| formula | space group | system | functional | result | experimental value |
|---|---|---|---|---|---|
| FeNi | Fmmm, no. 69 | uniaxial strain ∥ [100]: +2% | SevenNet-0 (machine-learned potential) | cell volume per atom 11 Å³ per atom | unstrained FeNi (P4/mmm): volume 11.49 Å³/atom (diffraction) |
| CdO$_{4}$Rh$_{2}$ | Fd-3m, no. 227 | lattice parameters set to ZnRh$_{2}$O$_{4}$ values | DFT (PBE) | hole eff. mass (directional harmonic avg.) 2.300 m_e | - |